Measurements on YGa (Cmcm) find a formation enthalpy of -140 kJ/mol (powder, high-temperature direct synthesis calorimetry). At the r2SCAN level, orthorhombic YGa (Cmcm, orthorhombic) shows a ΔHf of -0.8 eV per atom.
At the Boltzmann equation in r2SCAN+rVV10 level, monoclinic Li5YS4 (C2/m, monoclinic) (temperature: 300) shows an average κ_lat (r2SCAN+vdW, 300 K) of 2.04 W/(m K), a lattice contribution to the thermal conductivity along the least conducting axis at 300 K, calculated by solving the BTE with the r²SCAN functional of 1.67 W/(m K), a lattice thermal conductivity anisotropy ratio κ_max/κ_min at 300 K (BTE, r2SCAN) of 1.42, a mean ratio of phonon line width to phonon frequency at 300 K (DFT-BTE, r2SCAN) of 6.91 % and a fractional contribution of intermode tunnelling to κph at T = 300 K from the phonon Boltzmann equation in r2SCAN of 15.17 %.
According to r2SCAN, monoclinic CoTi2Se4 (C2/m, monoclinic) has a B0 of 71 GPa.
At the r2SCAN+rVV10 level, tetragonal Li2SrSiS4 (I-42m, tetragonal) shows a B0 of 49 GPa.
At the r2SCAN+rVV10 level, tetragonal cerium(IV) silicate (CeSiO4) (I41/amd, tetragonal) shows a shear modulus μ of 62 GPa and an E of 167 GPa.
At the r2SCAN level, monoclinic Zr2FeNi6(011) surface (C2/m, monoclinic) shows a surface energy σ of 2.4 J m⁻².
According to Boltzmann equation in the hybrid HSE06, monoclinic lithium orthotantalate (Li3TaO4) (P2/c, monoclinic) has a wave-like tunneling fraction of κL at 300 K from the Boltzmann transport equation with HSE06 of 29.83 %, a κL,max/κL,min (HSE06, 300 K) of 1.52, a smallest eigenvalue of the HSE06 κl tensor at 300 K of 2.07 W/(m K), a mean fractional phonon linewidth ⟨Γ/ω⟩ at T = 300 K from HSE06 of 5.8 % and an orientationally averaged κph at T = 300 K from the BTE with HSE06 force constants of 2.54 W/(m K).
At the the bands' velocities (r2SCAN, with PBEsol's spin-orbit correction) level, orthorhombic Sc3Sb2Se (Immm, orthorhombic) shows an ωp (r2SCAN + SOC correction, if any) of 3.70 eV.
According to Boltzmann equation in r2SCAN+rVV10, Sn2O3 (R-3) has a fractional contribution of intermode tunnelling to κph at T = 300 K from the phonon Boltzmann equation in r2SCAN of 1.02 %, a mean ratio of phonon line width to phonon frequency at 300 K (DFT-BTE, r2SCAN) of 1.07 % and an average κ_lat (r2SCAN+vdW, 300 K) of 19.5 W/(m K).
At the r2SCAN level, cubic Y4MgCu(111) surface (F-43m, cubic) shows a surface energy σ of 1.0 J m⁻².
At the strained cells' levels (r2SCAN, without spin-orbit coupling) level, tetragonal AgCuAl2S4 (I-42m, tetragonal) shows a deformation potential constant for holes of 0.9 eV.
At the r2SCAN with independent particles and HSE06's gap, at 589 nm level, Cs2SnP2 (Ibam) (gap: HSE06, wavelength: 589, thickness: 500) shows a n at 589 nm (for ħω < direct Eg) of 2.64 and an optical birefringence at λ = 589 nm (provided ħω is below the direct bandgap) of 0.355.
According to DD-r2SCANH with spin-orbit coupling, orthorhombic ZnAl2GeN4 (Pmn21, orthorhombic) has an Eg^dir − Eg (DD-r2SCANH) of 0.00 eV.
Experiment gives Nd2O3 (P-3m1) a density of 7.24 g/cm³. At the r2SCAN+rVV10 level, Nd2O3 (P-3m1) shows a ρ of 7.30 g cm⁻³ and an energy above the convex hull of competing phases of -450 meV/atom.
According to DD-RSH-CAM, chalcopyrite magnesium silicon phosphide has a calculated Eg^dir − Eg (DD-RSH-CAM) of 0.00 eV.
At the isotropic Eliashberg theory in r2SCAN level, Sr2ZnGeSi2 (Pmm2) (spin-orbit: if heavy) shows a Tc (isotropic Migdal–Eliashberg) of 1.6 K.